Simulation summary

| Crystal | Space group | Method | Volume [Å³/atom] | lab value |
|---|---|---|---|---|
| LuInN2 | I41/amd | DFT (LDA) | 13 | - |
| hafnium zirconium titanium oxide (Hf2ZrTiO8) | No. 121 | PET-OMat-S (machine-learned potential) | 11 | - |
| intermetallic Ag2Cu | No. 139 | r²SCAN+D3(BJ) | 15 | - |
| barium tin sulfide (Ba2SnS4) | No. 40 | r²SCAN-L | 30 | Ba2SnS4 (Pna21): volume = 29.54 Å³/atom (diffraction) |
| HgPb3S2Se2 | Pmm2 | DFT-PBEsol | 26 | - |
| AuInAg2 | P4/mmm | DFT-PBEsol | 18 | - |
| POF | No. 1 | SevenNet-0+D3(BJ) (machine-learned potential) | 18 | - |
| yttrium ruthenium aluminum silicide (YRu2AlSi) | No. 107 | DFT-PBEsol | 17 | - |
| Bi4TeSe5 | Cm | DFT (LDA) | 28 | - |
| Cu3AlGa2O6 | C2/m | DFT-PBEsol | 11 | - |
| intermetallic Au3Sn | No. 59 | DFT-r2SCAN | 19 | - |
| intermetallic CuAg3In | No. 8 | DFT-PBEsol | 16 | - |